DFT results

rVV10 gives kawazulite (Bi₂Te₂Se) a V/N of 34.0 Å^3/atom. MS-B86bl gives wurtzite magnesium telluride in P6₃mc, no. 186 (remark: doubtful: it includes the strain energy of another functional's geometry) a relative energy vs. the P3̄m1 polymorph of -62.01 meV/atom. PET-OMAD-S (machine-learned potential) predicts that the Mg-Nb-Pt compound MgNbPt₂ in P4/mmm, no. 123 (remark: without LO-TO splitting) has a highest-frequency Γ mode without LO–TO splitting of 293 1/cm. r2SCAN predicts that InGeTe₂ in Imma, no. 74 has a V/N of 28.4 Å^3/atom. PBEsol gives the Fe-Ni-In-Ga compound Fe₂Ni₁₂InGa in I4/mmm, no. 139 a theoretical energy band gap of 0.00 eV. r2SCAN gives In₄NSb₃ in R3m, no. 160 a cell parameter a of 4.376 Å, a cell parameter along the c axis of 43.45 Å, a volumetric mass density of 5.797 g/cm3, a mean NN distance of 2.587 Å, a minimum first-shell coordination distance d_min of Sb of 2.759 Å and a longest Sb bond length in the first coordination shell of 2.858 Å. rSCAN predicts that vanadium chromium boride (V₂CrB₆) in P6/mmm, no. 191 has a net magnetization of 0.16 μ_B/atom. r2SCAN gives tetragonal perovskite SRO in I4/mcm, no. 140 a V/N of 12.1 Å^3/atom. When SrRuO3 (Pnma) is measured, the volume is 12.08 Å³/atom (diffraction).